{"compound": "ScSeH", "space_group": "P-6m2", "method": "PET-OMat-S (machine-learned potential)", "elastic constant C44 [GPa]": 66.70, "Poisson's ratio (Hill average)": 0.173, "longitudinal speed of sound in a polycrystal [km/s]": 5.888, "transverse speed of sound in a polycrystal [km/s]": 3.703, "elastic Debye temperature [K]": 503.4}
{"compound": "KMnSe2", "space_group": "I-4m2", "method": "GGA-PBEsol", "volume [Å³/atom]": 25.3}
{"compound": "HfS2", "space_group": "Pca2_1", "method": "r²SCAN", "remark": "without LO-TO splitting", "highest zone-center phonon [cm-1]": 385, "experiment": "HfS2 (P-3m1): highest zone-centre phonon 338 cm⁻¹ (Raman at room temperature)"}
{"compound": "Hg2Zn2SSe3", "space_group": "R3m", "method": "GGA-PBEsol", "lowest optical phonon at the zone centre (negative if imaginary) [cm⁻¹]": 18.37}
{"compound": "Zn4TaPN6", "space_group": "Cm", "method": "GGA-PBEsol", "transverse speed of sound in a polycrystal [km/s]": 3.273, "elastic Debye temperature [K]": 484.6}
{"compound": "CdHgSeTe", "space_group": "Pm", "method": "r²SCAN", "mean distance from Se to its 4 nearest neighbours [Å]": 2.697}
{"compound": "GaAs", "space_group": "I4mm", "method": "GGA-PBEsol", "lowest optical phonon at the zone centre (negative if imaginary) [cm⁻¹]": 162.4}
{"compound": "NbPd2Cu", "space_group": "P4/mmm", "method": "HISS", "remark": "doubtful: it relaxed to a cell whose proportions differ from the given one's by over 8%", "transverse speed of sound in a polycrystal [km/s]": 1.911, "elastic Debye temperature [K]": 259.7}
{"compound": "PtPdSe4", "space_group": "C2/m", "method": "r²SCAN+D3(BJ)", "density of states within about 0.2 eV of the Fermi level [states/eV per atom]": 0.305}
{"compound": "ordered Hf0.5Zr0.5O2", "space_group": "Pc", "system": "+1% equibiaxial strain in (001), other strain components zero", "method": "GGA-PBEsol", "energy relative to the unstrained cell [meV/atom]": 3.544, "mean in-plane stress, positive in tension [GPa]": 5.048}
{"compound": "Sc3Y2N5", "space_group": "I4/mmm", "method": "HSE06", "remark": "doubtful: it includes the strain energy of another functional's geometry", "formation energy [eV/atom]": -1.96}
{"compound": "CaCo2O6", "space_group": "P-31m", "method": "TASK", "magnetic moment [μB/atom]": 0.44}
{"compound": "CaGaAlSe4", "space_group": "Cmcm", "method": "r²SCAN", "highest zone-centre vibration of the computed cell [cm⁻¹]": 386.3}
{"compound": "K2NaLuF6", "space_group": "I4/m", "method": "r²SCAN", "lowest optical phonon at the zone centre (negative if imaginary) [cm⁻¹]": -32.07, "mean electronic relative permittivity": 1.999, "long-wavelength refractive index (mean over directions)": 1.414, "birefringence (extraordinary less ordinary index)": 0.006}
{"compound": "B5N2P2As", "space_group": "R3m", "method": "MACE-MPA-0 (machine-learned potential)", "shear modulus (Hill average) [GPa]": 77.92, "Young's modulus (Hill average) [GPa]": 209.5, "elastic constant C11 [GPa]": 298.0, "elastic constant C12 [GPa]": 223.8, "elastic constant C13 [GPa]": 123.0, "elastic constant C33 [GPa]": 495.1}
{"compound": "PtZnAg2", "space_group": "P-6m2", "method": "HSE06", "computed band gap [eV]": 0.00}
{"compound": "Be3Zn5S8", "space_group": "P3m1", "method": "r²SCANh", "computed band gap [eV]": 4.04}
{"compound": "Mo2P3", "space_group": "P-6m2", "method": "WC", "density of states within about 0.2 eV of the Fermi level [states/eV per atom]": 0.221}
{"compound": "Ca2AgIn", "space_group": "P4/mmm", "method": "HSE06", "remark": "doubtful", "mean Fermi velocity [10⁵ m/s]": 4.778}
{"compound": "TiRhAl6", "space_group": "P4/mmm", "method": "PET-OMAD-S (machine-learned potential)", "elastic constant C44 [GPa]": 73.55, "Poisson's ratio (Hill average)": 0.283, "longitudinal speed of sound in a polycrystal [km/s]": 6.593, "transverse speed of sound in a polycrystal [km/s]": 3.626, "elastic Debye temperature [K]": 488.9}
{"compound": "In2Al2Sb3As", "space_group": "P-4m2", "method": "GGA-PBEsol", "computed smallest direct gap [eV]": 0.297}
{"compound": "InB3N4", "space_group": "P-43m", "method": "HSE06@PBE", "computed smallest direct gap [eV]": 4.696}
{"compound": "BaPbCdO2Br2", "space_group": "Cm", "method": "r²SCAN", "static dielectric constant": 13.1}
{"compound": "Cu2SiS2Te", "space_group": "Imm2", "method": "GGA-PBEsol", "highest zone-centre vibration of the computed cell [cm⁻¹]": 514.7}